Relaxed structures from a DFT study of Mn on B's site in BAs (F-43m)

They can include metastable forms and reference structures, such as a clean host or a free molecule. Learned potentials proposed many of the starting structures, and made any amorphous part.

A periodic cell (As27B26Mn, charge +4), relaxed in r2SCAN:
54
Lattice="-7.1767 0 7.1767 0 7.1767 7.1767 -7.1767 7.1767 0" pbc="T T T"
B -2.385 2.394 0.011
B -4.8 4.784 0.024
B -4.754 2.405 2.37
B -0.029 2.398 2.395
B -2.399 4.781 2.39
B -4.782 7.144 2.395
As -3.582 3.59 3.587
As -5.997 5.968 3.601
As -8.374 8.356 3.594
B -2.397 2.387 4.752
B -9.586 4.778 4.82
B -4.761 4.792 4.753
B -0.069 4.772 4.807
B -2.39 7.144 4.79
B -7.179 7.172 4.782
B -4.796 9.57 4.795
Mn -6.034 1.143 5.998
As -5.965 3.675 6.005
As -8.38 5.977 5.993
As -3.606 5.969 6.001
As -10.684 8.381 6.009
As -5.998 8.357 6
As -8.404 10.728 6.001
B -4.772 2.394 7.159
B -7.205 4.791 7.197
B -2.422 4.752 7.162
B -9.572 7.145 7.199
B -4.788 7.176 7.173
B -7.188 9.556 7.179
As -8.385 3.588 8.389
As -10.773 5.964 8.389
As -5.988 5.976 8.385
As -13.155 8.378 8.448
As -8.388 8.362 8.387
As -3.591 8.354 8.379
As -5.998 10.744 8.391
As -8.415 13.079 8.418
As -10.775 10.771 8.455
B -4.832 4.779 9.595
B -7.211 7.148 9.556
B -2.408 7.178 9.578
B -9.58 9.529 9.589
B -7.168 11.926 9.592
As -5.988 8.377 10.665
As -8.387 5.968 10.775
As -10.791 8.366 10.795
As -13.175 10.758 10.805
As -8.428 10.755 10.798
As -10.778 13.111 10.79
B -7.138 9.548 11.935
B -4.842 7.186 11.973
As -8.436 8.324 13.208
As -10.792 10.75 13.181
As -13.275 13.087 13.266

A periodic cell (As27B26Mn, charge +2, atomic moments summing to 2.1 μB), relaxed in r2SCAN with forces of up to 0.28 eV/Å left:
54
Lattice="-7.1767 0 7.1767 0 7.1767 7.1767 -7.1767 7.1767 0" pbc="T T T"
B -2.407 2.396 0.023
B -4.783 4.769 0.025
B -2.404 0.007 2.401
B -4.778 2.399 2.384
B -0.036 2.4 2.418
B -2.404 4.774 2.411
B -4.78 7.138 2.418
As -3.599 3.58 3.593
As -5.999 5.966 3.606
As -8.387 8.357 3.606
B -2.394 2.397 4.777
B -4.781 4.783 4.779
B -0.039 4.767 4.787
B -2.41 7.14 4.787
B -7.186 7.169 4.8
B -4.794 9.561 4.798
As -6 3.653 5.994
As -8.383 5.973 5.988
As -3.604 5.97 5.994
As -10.702 8.358 5.997
As -5.99 8.364 5.989
As -8.387 10.75 5.995
Mn -6.116 1.058 6.153
B -7.21 4.785 7.21
B -2.397 4.782 7.167
B -9.57 7.144 7.211
B -4.796 7.171 7.184
B -11.955 9.574 7.178
B -7.185 9.557 7.184
As -8.393 3.584 8.389
As -10.771 5.96 8.389
As -5.988 5.975 8.375
As -8.382 8.365 8.375
As -3.6 8.361 8.376
As -10.767 10.768 8.416
As -5.997 10.752 8.379
As -8.419 13.105 8.446
As -13.157 8.374 8.492
B -4.811 4.781 9.58
B -7.206 7.149 9.561
B -9.577 9.544 9.578
B -7.177 11.947 9.581
As -5.998 8.363 10.689
As -8.385 5.97 10.77
As -10.774 8.371 10.781
As -13.162 10.758 10.783
As -8.398 10.764 10.768
As -10.771 13.136 10.771
B -4.801 7.177 11.942
B -7.191 9.559 11.936
B -9.582 11.951 11.982
As -8.456 8.385 13.147
As -10.777 10.755 13.166
As -13.156 13.069 13.159

A periodic cell (As27B26Mn), relaxed in r2SCAN with forces of up to 0.18 eV/Å left:
54
Lattice="-7.1767 0 7.1767 0 7.1767 7.1767 -7.1767 7.1767 0" pbc="T T T"
Mn -7.166 7.187 0.058
B -2.408 0.022 2.423
B -4.779 2.4 2.399
B -0.003 2.427 2.424
B -7.16 4.769 2.423
B -4.75 7.168 2.425
As -3.58 3.597 3.592
As -5.976 5.991 3.595
As -8.362 8.38 3.595
B -4.764 0.015 4.779
B -7.168 2.414 4.779
B -9.561 4.792 4.793
B -4.779 4.795 4.794
B -7.169 7.185 4.795
B -9.558 9.575 4.794
As -5.978 3.6 5.982
As -8.366 5.988 5.984
As -3.584 5.993 5.983
As -10.753 8.377 5.982
As -5.972 8.382 5.984
As -8.359 10.771 5.982
B -9.582 2.422 7.174
B -4.756 2.422 7.164
B -11.931 4.771 7.174
B -7.169 4.794 7.186
B -2.402 4.774 7.167
B -9.56 7.184 7.187
B -4.777 7.186 7.187
B -7.169 9.576 7.187
As -8.367 3.597 8.37
As -10.756 5.985 8.37
As -5.973 5.99 8.377
As -8.364 8.38 8.377
As -3.581 8.386 8.371
As -10.756 10.774 8.378
As -5.971 10.774 8.371
As -13.064 8.467 8.467
As -8.449 13.082 8.466
B -9.559 4.794 9.575
B -7.169 7.185 9.579
B -9.558 9.575 9.579
B -11.956 11.972 9.579
As -8.363 5.988 10.769
As -10.75 8.378 10.776
As -5.974 8.382 10.768
As -13.153 10.78 10.775
As -8.361 10.768 10.774
As -10.764 13.169 10.775
B -9.573 7.179 11.957
B -11.953 9.578 11.97
B -14.346 11.956 11.956
As -8.428 8.446 13.104
As -13.086 13.101 13.104
As -10.757 10.773 13.161

A periodic cell (As27B26Mn, atomic moments summing to 1.9 μB), relaxed in r2SCAN with forces of up to 0.21 eV/Å left:
54
Lattice="-7.1767 0 7.1767 0 7.1767 7.1767 -7.1767 7.1767 0" pbc="T T T"
B -2.446 2.443 0.006
B -4.729 4.736 0.006
B -4.791 2.387 2.408
B -0.011 2.406 2.4
B -7.165 4.773 2.4
B -2.384 4.792 2.408
As -3.588 3.589 3.591
As -5.98 5.987 3.583
As -8.372 8.368 3.583
B -7.18 2.422 4.773
B -9.566 4.785 4.786
B -4.788 4.79 4.787
B -11.934 7.164 4.779
B -7.176 7.178 4.786
B -2.418 7.192 4.78
B -9.564 9.566 4.787
B -4.787 9.57 4.786
B -7.172 11.933 4.773
As -5.98 3.594 5.982
As -8.371 5.98 5.978
As -3.596 5.987 5.979
As -10.756 8.369 5.979
As -5.981 8.375 5.979
As -8.372 10.762 5.982
B -4.769 2.403 7.164
B -7.178 4.786 7.184
B -2.407 4.777 7.164
B -9.563 7.176 7.184
B -4.789 7.18 7.184
B -7.174 9.569 7.184
As -8.381 3.594 8.369
As -10.754 5.976 8.372
As -5.982 5.982 8.375
As -8.37 8.373 8.376
As -3.598 8.379 8.372
As -10.764 10.766 8.372
As -5.971 10.761 8.369
As -13.082 8.442 8.452
As -8.445 13.091 8.452
B -11.936 7.172 9.583
B -7.176 7.178 9.581
B -2.415 7.183 9.583
B -9.565 9.571 9.574
B -11.964 11.961 9.574
As -8.369 5.991 10.782
As -10.765 8.373 10.763
As -5.983 8.365 10.781
As -13.165 10.759 10.758
As -8.364 10.773 10.758
As -10.764 13.159 10.763
As -8.512 8.535 13.091
As -13.016 12.998 13.091
As -10.765 10.766 13.153
Mn -7.176 7.178 14.27

A periodic cell (As27B26Mn, atomic moments summing to 3.5 μB), relaxed in r2SCAN with forces of up to 0.24 eV/Å left:
54
Lattice="-7.1767 0 7.1767 0 7.1767 7.1767 -7.1767 7.1767 0" pbc="T T T"
Mn -7.176 7.178 0.012
B -2.419 0.011 2.425
B -0.008 2.424 2.426
B -7.168 4.755 2.427
B -4.757 7.168 2.425
As -3.588 3.589 3.586
As -5.979 5.98 3.596
As -8.374 8.376 3.596
B -9.571 4.783 4.786
B -4.782 4.784 4.793
B -7.176 7.178 4.79
B -9.57 9.572 4.793
As -5.989 3.588 5.976
As -8.374 5.98 5.978
As -3.586 5.99 5.976
As -10.766 8.365 5.976
As -5.978 8.375 5.978
As -8.363 10.767 5.976
B -4.78 2.399 7.16
B -7.177 4.787 7.18
B -2.395 4.78 7.16
B -9.568 7.177 7.18
B -4.784 7.178 7.18
B -7.175 9.569 7.18
As -8.374 3.587 8.365
As -10.767 5.979 8.365
As -5.98 5.982 8.372
As -8.372 8.373 8.372
As -3.585 8.376 8.364
As -10.765 10.766 8.374
As -5.978 10.768 8.364
As -13.047 8.487 8.534
As -8.481 13.045 8.534
B -9.568 4.786 9.567
B -4.786 4.788 9.572
B -7.176 7.178 9.571
B -9.566 9.568 9.572
B -4.784 9.569 9.566
As -8.372 5.981 10.761
As -10.761 8.367 10.766
As -5.98 8.375 10.761
As -13.164 10.769 10.766
As -8.365 10.763 10.766
As -10.768 13.165 10.766
B -9.593 7.185 11.929
B -4.758 7.171 11.929
B -7.185 9.597 11.928
B -14.343 11.936 11.929
B -11.959 9.572 11.963
As -8.49 8.497 13.031
As -13.038 13.036 13.031
As -10.764 10.766 13.164
B -9.591 9.595 14.337
B -11.937 11.937 14.337

A periodic cell (As27B26Mn, charge -2), relaxed in r2SCAN with forces of up to 0.12 eV/Å left:
54
Lattice="-7.1767 0 7.1767 0 7.1767 7.1767 -7.1767 7.1767 0" pbc="T T T"
B -2.436 2.458 0.027
B -4.723 4.734 0.028
B -4.788 2.388 2.425
B -7.188 4.807 2.397
B -9.542 7.166 2.395
As -3.581 3.597 3.609
As -5.977 5.992 3.584
As -8.361 8.378 3.584
B -7.199 2.443 4.793
B -9.564 4.791 4.8
B -4.785 4.803 4.808
B -11.919 7.154 4.794
B -7.17 7.185 4.799
B -9.554 9.567 4.808
B -7.141 11.927 4.791
As -5.978 3.595 5.993
As -8.365 5.99 5.993
As -3.575 5.996 5.993
As -10.764 8.375 5.994
As -5.973 8.38 5.992
As -8.361 10.775 5.992
B -7.171 4.794 7.201
B -9.564 7.183 7.201
B -4.775 7.188 7.201
B -11.963 9.571 7.199
B -7.167 9.577 7.201
B -9.553 11.976 7.198
As -8.364 3.594 8.393
As -10.765 5.99 8.393
As -5.973 5.991 8.396
As -13.19 8.353 8.358
As -8.366 8.38 8.395
As -3.573 8.381 8.392
As -10.757 10.774 8.361
As -5.975 10.778 8.393
As -8.324 13.199 8.351
B -9.551 4.807 9.602
B -11.972 7.205 9.573
B -7.169 7.186 9.61
B -14.324 9.564 9.574
B -9.569 9.585 9.587
B -11.945 11.963 9.587
As -8.356 5.998 10.82
As -10.773 8.373 10.759
As -5.983 8.373 10.819
As -13.154 10.755 10.756
As -8.359 10.793 10.756
As -10.739 13.174 10.757
B -9.593 7.217 11.973
B -11.949 9.58 11.976
As -8.518 8.551 13.137
As -12.987 12.987 13.127
As -10.756 10.773 13.177
Mn -7.16 7.181 14.084

A periodic cell (As27B26Mn, charge -2, atomic moments summing to 1.7 μB), relaxed in r2SCAN with forces of up to 0.18 eV/Å left:
54
Lattice="-7.1767 0 7.1767 0 7.1767 7.1767 -7.1767 7.1767 0" pbc="T T T"
B -7.189 4.779 2.421
B -9.571 7.163 2.419
B -4.781 7.194 2.419
B -7.163 9.577 2.421
As -3.588 3.589 3.59
As -5.979 5.981 3.587
As -8.373 8.375 3.588
B -4.785 4.788 4.801
B -7.176 7.178 4.791
B -9.567 9.567 4.802
As -5.983 3.577 5.982
As -8.375 5.979 5.981
As -3.573 5.986 5.982
As -10.779 8.369 5.983
As -5.978 8.375 5.981
As -8.368 10.779 5.982
B -7.176 4.78 7.184
B -9.575 7.178 7.185
B -4.777 7.177 7.185
B -11.97 9.563 7.203
B -7.177 9.575 7.185
B -9.558 11.97 7.203
As -8.37 3.574 8.371
As -10.783 5.985 8.37
As -5.978 5.979 8.377
As -8.374 8.375 8.377
As -3.57 8.371 8.37
As -10.764 10.767 8.358
As -5.982 10.781 8.37
As -13.152 8.387 8.451
As -8.376 13.146 8.451
B -9.565 4.791 9.567
B -7.176 7.177 9.581
B -9.572 9.575 9.578
B -4.788 9.564 9.567
B -11.956 11.958 9.579
As -8.373 5.981 10.774
As -10.768 8.364 10.759
As -5.98 8.374 10.775
As -13.167 10.762 10.759
As -8.362 10.77 10.758
As -10.76 13.169 10.758
B -9.595 7.204 11.939
B -7.2 9.6 11.938
B -14.328 11.933 11.938
B -11.933 14.328 11.939
B -11.956 9.575 11.965
B -9.573 11.957 11.965
As -8.475 8.486 13.061
As -13.054 13.046 13.062
As -10.764 10.766 13.172
Mn -7.176 7.179 14.27
B -9.587 9.592 14.335
B -11.941 11.94 14.336

A periodic cell (As27B26Mn, charge -2, atomic moments summing to 3.6 μB), relaxed in r2SCAN with forces of up to 0.14 eV/Å left:
54
Lattice="-7.1767 0 7.1767 0 7.1767 7.1767 -7.1767 7.1767 0" pbc="T T T"
As -3.588 3.589 3.587
As -5.982 5.986 3.576
As -8.37 8.37 3.577
B -4.787 4.791 4.795
B -7.176 7.178 4.787
B -9.565 9.565 4.795
As -5.979 3.58 5.983
As -8.373 5.979 5.978
As -3.581 5.98 5.982
As -10.771 8.375 5.982
As -5.98 8.376 5.978
As -8.373 10.775 5.983
B -7.175 4.781 7.183
B -9.57 7.178 7.183
B -4.782 7.177 7.183
B -11.934 9.595 7.211
B -7.177 9.574 7.183
B -9.594 11.938 7.211
As -8.368 3.578 8.367
As -10.773 5.986 8.369
As -5.979 5.978 8.375
As -8.374 8.376 8.375
As -3.579 8.37 8.368
As -10.764 10.766 8.359
As -5.984 10.778 8.367
As -13.074 8.455 8.474
As -8.454 13.079 8.474
B -9.565 4.787 9.568
B -11.938 7.197 9.598
B -7.176 7.178 9.579
B -14.338 9.584 9.593
B -9.569 9.573 9.58
B -4.786 9.568 9.567
B -7.19 11.949 9.592
B -11.959 11.959 9.58
B -9.59 14.335 9.598
As -8.371 5.982 10.773
As -10.761 8.362 10.763
As -5.981 8.373 10.772
As -13.174 10.765 10.759
As -8.355 10.768 10.759
As -10.768 13.17 10.762
B -9.598 7.199 11.945
B -7.195 9.6 11.945
B -14.333 11.932 11.945
B -11.931 14.334 11.944
B -11.958 9.575 11.963
B -9.571 11.957 11.962
As -8.485 8.496 13.036
As -13.043 13.036 13.036
As -10.764 10.766 13.166
Mn -7.175 7.178 14.314
B -9.591 9.591 14.333
B -11.937 11.942 14.333

A periodic cell (As27B26Mn, charge -1, atomic moments summing to 0.8 μB), relaxed in r2SCAN with forces of up to 0.13 eV/Å left:
54
Lattice="-7.1767 0 7.1767 0 7.1767 7.1767 -7.1767 7.1767 0" pbc="T T T"
B -4.784 2.393 2.413
B -7.176 4.784 2.412
B -9.568 7.179 2.412
As -3.58 3.597 3.598
As -5.974 5.988 3.589
As -8.365 8.38 3.589
B -7.191 2.432 4.781
B -9.563 4.79 4.795
B -4.78 4.798 4.801
B -11.925 7.164 4.784
B -7.17 7.184 4.793
B -9.556 9.573 4.801
As -5.977 3.595 5.985
As -8.367 5.987 5.986
As -3.579 5.993 5.987
As -10.759 8.377 5.986
As -5.974 8.38 5.986
As -8.36 10.775 5.987
B -9.605 2.447 7.187
B -11.909 4.747 7.187
B -7.17 4.792 7.191
B -9.562 7.183 7.192
B -4.776 7.187 7.192
B -11.945 9.586 7.186
B -7.167 9.578 7.192
B -9.567 11.963 7.188
As -8.368 3.595 8.381
As -10.759 5.986 8.382
As -5.974 5.99 8.383
As -13.112 8.422 8.433
As -8.365 8.38 8.383
As -3.579 8.383 8.381
As -10.757 10.773 8.372
As -5.971 10.774 8.381
As -8.397 13.131 8.427
B -9.552 4.802 9.59
B -11.945 7.19 9.591
B -7.168 7.186 9.592
B -14.339 9.588 9.592
B -9.563 9.579 9.582
B -11.952 11.967 9.582
As -8.358 5.995 10.795
As -10.763 8.375 10.766
As -5.979 8.376 10.794
As -13.156 10.766 10.765
As -8.359 10.781 10.762
As -10.751 13.171 10.764
B -9.587 7.207 11.962
B -11.952 9.579 11.973
B -14.322 11.941 11.961
As -8.494 8.522 13.11
As -13.017 13.028 13.111
As -10.758 10.773 13.172
Mn -7.164 7.19 14.255

A periodic cell (As27B26Mn, charge -1, atomic moments summing to 2.7 μB), relaxed in r2SCAN with forces of up to 0.22 eV/Å left:
54
Lattice="-7.1767 0 7.1767 0 7.1767 7.1767 -7.1767 7.1767 0" pbc="T T T"
B -4.777 2.398 2.4
B -7.165 4.782 2.428
B -9.574 7.185 2.431
B -4.762 7.186 2.431
B -7.171 9.591 2.429
As -3.58 3.597 3.598
As -5.968 5.986 3.605
As -8.369 8.385 3.604
B -7.183 2.435 4.763
B -9.563 4.789 4.792
B -4.772 4.793 4.812
B -11.921 7.17 4.765
B -7.168 7.186 4.8
B -9.563 9.58 4.812
As -5.977 3.588 5.989
As -8.367 5.986 5.985
As -3.571 5.994 5.994
As -10.766 8.376 5.991
As -5.971 8.383 5.989
As -8.36 10.782 5.993
B -9.589 2.432 7.169
B -11.924 4.763 7.169
B -7.17 4.79 7.19
B -9.563 7.183 7.19
B -4.775 7.186 7.193
B -11.96 9.571 7.202
B -7.168 9.579 7.193
B -9.553 11.977 7.205
As -8.366 3.589 8.376
As -10.766 5.988 8.376
As -5.974 5.986 8.382
As -8.367 8.381 8.382
As -3.571 8.382 8.375
As -10.758 10.772 8.373
As -5.971 10.782 8.376
As -13.114 8.418 8.499
As -8.396 13.133 8.498
B -9.559 4.797 9.578
B -7.169 7.185 9.585
B -9.562 9.579 9.583
B -11.954 11.966 9.582
As -8.364 5.989 10.778
As -10.76 8.373 10.766
As -5.973 8.381 10.776
As -13.16 10.768 10.764
As -8.355 10.779 10.761
As -10.756 13.172 10.764
B -9.592 7.202 11.944
B -14.33 11.937 11.943
B -11.951 9.58 11.971
As -8.494 8.524 13.04
As -13.019 13.026 13.041
As -10.757 10.773 13.173
Mn -7.167 7.188 14.279

A periodic cell (As27B26Mn, charge -1, atomic moments summing to 4.2 μB), relaxed in r2SCAN with forces of up to 0.21 eV/Å left:
54
Lattice="-7.1767 0 7.1767 0 7.1767 7.1767 -7.1767 7.1767 0" pbc="T T T"
Mn -7.165 7.19 0.066
B -4.78 2.398 2.394
B -7.179 4.764 2.429
B -9.591 7.177 2.432
As -3.582 3.595 3.59
As -5.975 5.991 3.585
As -8.363 8.379 3.585
B -7.185 2.423 4.769
B -9.562 4.792 4.794
B -4.78 4.796 4.794
B -11.93 7.169 4.768
B -7.169 7.185 4.791
B -9.557 9.574 4.795
As -5.975 3.59 5.983
As -8.366 5.988 5.984
As -3.575 5.989 5.983
As -10.763 8.379 5.983
As -5.974 8.38 5.985
As -8.363 10.779 5.984
B -9.579 2.421 7.164
B -11.934 4.774 7.164
B -7.169 4.79 7.186
B -9.564 7.185 7.186
B -4.774 7.184 7.186
B -11.92 9.612 7.194
B -7.17 9.579 7.186
B -9.592 11.937 7.195
As -8.363 3.588 8.373
As -10.765 5.99 8.374
As -5.974 5.988 8.376
As -8.366 8.38 8.376
As -3.572 8.38 8.371
As -10.757 10.774 8.366
As -5.975 10.782 8.371
As -13.011 8.519 8.511
As -8.497 13.033 8.508
B -9.559 4.794 9.573
B -11.922 7.195 9.611
B -7.17 7.184 9.579
B -14.334 9.608 9.608
B -9.559 9.576 9.581
B -11.954 11.971 9.581
As -8.366 5.988 10.774
As -10.75 8.37 10.776
As -5.974 8.38 10.771
As -13.16 10.781 10.776
As -8.353 10.768 10.773
As -10.763 13.177 10.774
B -9.582 7.203 11.947
B -14.327 11.949 11.949
B -11.952 9.579 11.973
As -8.469 8.489 13.046
As -13.042 13.062 13.047
As -10.757 10.774 13.169

A periodic cell (As27B26Mn, charge +1, atomic moments summing to 1.2 μB), relaxed in r2SCAN with forces of up to 0.23 eV/Å left:
54
Lattice="-7.1767 0 7.1767 0 7.1767 7.1767 -7.1767 7.1767 0" pbc="T T T"
B -2.404 2.385 0.018
B -4.791 4.773 0.02
B -0.019 2.391 2.409
B -2.412 4.765 2.408
B -4.786 7.158 2.408
As -3.607 3.57 3.593
As -5.999 5.968 3.595
As -8.385 8.356 3.595
B -2.397 2.386 4.777
B -9.582 4.777 4.805
B -4.791 4.779 4.778
B -0.028 4.775 4.792
B -2.403 7.149 4.793
B -7.187 7.167 4.797
B -4.794 9.561 4.8
As -5.993 3.639 6.003
As -8.384 5.972 5.991
As -3.602 5.968 5.989
As -10.712 8.366 6.009
As -5.991 8.363 5.989
As -8.387 10.752 5.99
Mn -6.067 1.109 6.115
B -7.206 4.779 7.211
B -2.395 4.783 7.167
B -9.575 7.148 7.213
B -4.798 7.167 7.186
B -11.935 9.592 7.186
B -7.188 9.556 7.186
As -8.39 3.575 8.388
As -10.779 5.963 8.388
As -5.992 5.971 8.379
As -13.162 8.368 8.439
As -8.386 8.363 8.38
As -3.598 8.358 8.379
As -10.762 10.774 8.418
As -5.998 10.755 8.38
As -8.394 13.134 8.398
B -4.806 4.786 9.589
B -7.213 7.143 9.565
B -9.573 9.551 9.587
B -4.79 9.563 9.563
B -7.189 11.953 9.573
B -9.575 14.348 9.571
As -6.01 8.354 10.692
As -8.394 5.961 10.771
As -10.771 8.369 10.783
As -13.164 10.759 10.784
As -8.386 10.767 10.779
As -10.773 13.149 10.783
B -7.208 9.533 11.944
B -4.829 7.162 11.955
As -8.427 8.349 13.189
As -10.775 10.756 13.167
As -13.191 13.098 13.196

A periodic cell (As27B26Mn, charge +1, atomic moments summing to 2.9 μB), relaxed in r2SCAN:
54
Lattice="-7.1767 0 7.1767 0 7.1767 7.1767 -7.1767 7.1767 0" pbc="T T T"
B -4.784 2.394 2.391
B -0.023 2.396 2.416
B -2.397 4.781 2.405
B -4.784 7.152 2.414
As -3.596 3.583 3.591
As -5.996 5.971 3.592
As -8.384 8.359 3.593
B -2.388 2.392 4.779
B -4.787 4.79 4.78
B -7.186 7.169 4.794
B -2.415 7.158 4.791
B -4.793 9.561 4.795
B -7.19 11.938 4.792
As -6.004 3.652 5.979
As -8.382 5.975 5.986
As -3.601 5.973 5.985
As -10.706 8.353 5.98
As -5.99 8.364 5.984
As -8.382 10.752 5.984
Mn -6.143 1.036 6.187
B -4.763 2.417 7.179
B -7.203 4.789 7.206
B -2.396 4.781 7.169
B -9.569 7.152 7.206
B -4.797 7.169 7.186
B -7.186 9.556 7.185
B -2.421 9.575 7.19
B -4.78 11.931 7.19
As -8.388 3.577 8.379
As -10.779 5.965 8.379
As -5.992 5.976 8.379
As -8.38 8.361 8.378
As -3.6 8.362 8.378
As -10.759 10.773 8.4
As -5.994 10.752 8.38
As -8.404 13.12 8.417
As -13.139 8.394 8.495
B -4.81 4.774 9.581
B -7.199 7.157 9.576
B -2.401 7.171 9.573
B -9.58 9.546 9.58
B -7.186 11.951 9.576
As -5.995 8.366 10.715
As -8.381 5.971 10.783
As -10.774 8.36 10.78
As -13.174 10.755 10.781
As -8.398 10.769 10.762
As -10.769 13.134 10.766
B -7.219 9.577 11.948
B -9.585 11.949 11.984
B -11.96 14.329 11.951
As -8.481 8.369 13.178
As -10.78 10.752 13.175
As -13.176 13.046 13.194

A periodic cell (As27B26Mn, charge +1, atomic moments summing to 4.3 μB), relaxed in r2SCAN with forces of up to 0.37 eV/Å left:
54
Lattice="-7.1767 0 7.1767 0 7.1767 7.1767 -7.1767 7.1767 0" pbc="T T T"
B -4.787 2.392 2.4
B -0.032 2.405 2.421
B -2.403 4.776 2.405
B -4.776 7.145 2.418
As -3.598 3.581 3.596
As -5.995 5.971 3.598
As -8.384 8.361 3.599
B -2.396 2.39 4.784
B -4.789 4.784 4.783
B -7.185 7.17 4.795
B -2.428 7.155 4.775
B -4.794 9.56 4.794
B -7.194 11.926 4.776
As -6.009 3.644 5.986
As -8.382 5.974 5.984
As -3.605 5.973 5.981
As -10.715 8.347 5.986
As -5.989 8.366 5.985
As -8.381 10.749 5.98
Mn -6.199 0.986 6.217
B -7.204 4.791 7.206
B -2.387 4.791 7.154
B -9.566 7.152 7.206
B -4.797 7.17 7.184
B -11.937 9.598 7.185
B -7.185 9.557 7.184
B -2.436 9.583 7.195
B -4.771 11.917 7.193
As -8.391 3.581 8.378
As -10.775 5.962 8.378
As -5.99 5.979 8.38
As -8.377 8.365 8.38
As -3.605 8.364 8.382
As -5.991 10.749 8.381
As -10.744 10.788 8.4
As -8.388 13.144 8.397
As -13.102 8.434 8.536
B -4.802 4.779 9.577
B -7.199 7.156 9.579
B -2.394 7.173 9.567
B -9.575 9.553 9.576
B -7.185 11.96 9.566
As -5.994 8.363 10.733
As -8.386 5.966 10.777
As -10.771 8.369 10.777
As -13.164 10.759 10.777
As -8.393 10.774 10.758
As -10.76 13.139 10.759
B -7.234 9.587 11.953
B -9.581 11.951 11.975
B -11.947 14.301 11.953
As -8.52 8.378 13.168
As -10.776 10.754 13.166
As -13.158 13.009 13.173

A periodic cell (As27B26Mn, charge +3, atomic moments summing to 1.5 μB), relaxed in r2SCAN with forces of up to 0.13 eV/Å left:
54
Lattice="-7.1767 0 7.1767 0 7.1767 7.1767 -7.1767 7.1767 0" pbc="T T T"
B -2.406 0.013 2.398
B -0.029 2.398 2.414
B -7.163 4.766 2.401
B -2.398 4.771 2.391
B -4.771 7.14 2.414
As -3.592 3.58 3.594
As -5.991 5.968 3.605
As -8.379 8.358 3.605
B -2.39 2.396 4.77
B -4.776 4.78 4.77
B -0.033 4.763 4.78
B -2.407 7.136 4.78
B -7.181 7.168 4.785
B -4.788 9.562 4.787
As -5.989 3.641 5.995
As -8.377 5.971 5.994
As -3.599 5.97 5.996
As -10.703 8.359 5.993
As -5.986 8.362 5.994
As -8.379 10.751 5.996
Mn -6.143 1.028 6.179
B -7.199 4.782 7.193
B -2.4 4.772 7.171
B -9.565 7.148 7.192
B -4.795 7.167 7.169
B -11.944 9.574 7.187
B -7.183 9.553 7.168
B -2.406 9.571 7.185
B -4.778 11.941 7.186
As -8.383 3.578 8.388
As -10.769 5.963 8.389
As -5.986 5.971 8.385
As -8.38 8.362 8.386
As -3.593 8.36 8.375
As -10.762 10.764 8.414
As -5.991 10.754 8.378
As -13.143 8.378 8.497
As -8.434 13.087 8.455
B -4.777 9.57 9.547
B -4.807 4.778 9.576
B -7.2 7.149 9.555
B -9.57 9.543 9.576
As -5.988 8.364 10.699
As -8.384 5.965 10.773
As -10.77 8.363 10.784
As -13.163 10.755 10.782
As -8.389 10.767 10.766
As -10.759 13.135 10.767
B -4.792 7.162 11.935
B -7.199 9.556 11.929
B -9.576 11.95 11.977
As -8.468 8.387 13.133
As -13.139 13.055 13.138
As -10.773 10.753 13.175

A periodic cell (As27B26Mn, charge +3, atomic moments summing to 2.9 μB), relaxed in r2SCAN with forces of up to 0.36 eV/Å left:
54
Lattice="-7.1767 0 7.1767 0 7.1767 7.1767 -7.1767 7.1767 0" pbc="T T T"
B -2.42 2.406 0.03
B -4.772 4.757 0.033
B -2.392 0.013 2.383
B -4.779 2.397 2.383
B -0.04 2.411 2.422
B -7.17 4.781 2.389
B -2.409 4.769 2.409
B -4.771 7.136 2.421
As -3.601 3.579 3.599
As -5.997 5.97 3.611
As -8.384 8.36 3.61
B -2.4 2.394 4.776
B -9.579 4.776 4.803
B -4.783 4.781 4.778
B -0.043 4.758 4.776
B -2.418 7.138 4.775
B -7.187 7.168 4.794
B -4.796 9.561 4.794
As -5.999 3.648 6.003
As -8.38 5.977 5.993
As -3.61 5.974 5.99
As -10.711 8.358 6.005
As -5.99 8.365 5.989
As -8.383 10.741 5.991
Mn -6.178 0.999 6.184
B -2.389 4.788 7.142
B -7.21 4.786 7.206
B -9.572 7.144 7.206
B -4.8 7.17 7.179
B -11.937 9.597 7.188
B -7.185 9.553 7.18
As -8.39 3.589 8.393
As -10.766 5.963 8.394
As -5.988 5.979 8.378
As -8.377 8.365 8.377
As -3.605 8.361 8.376
As -5.995 10.747 8.379
As -10.755 10.777 8.427
As -13.113 8.419 8.531
As -8.442 13.081 8.451
B -4.809 4.786 9.575
B -7.209 7.146 9.561
B -9.57 9.546 9.575
As -5.993 8.365 10.697
As -8.387 5.967 10.769
As -10.773 8.375 10.784
As -13.159 10.76 10.786
As -8.403 10.77 10.769
As -10.764 13.127 10.771
B -4.785 7.169 11.936
B -7.193 9.574 11.935
As -8.505 8.413 13.126
As -13.129 13.022 13.138
As -10.778 10.755 13.165
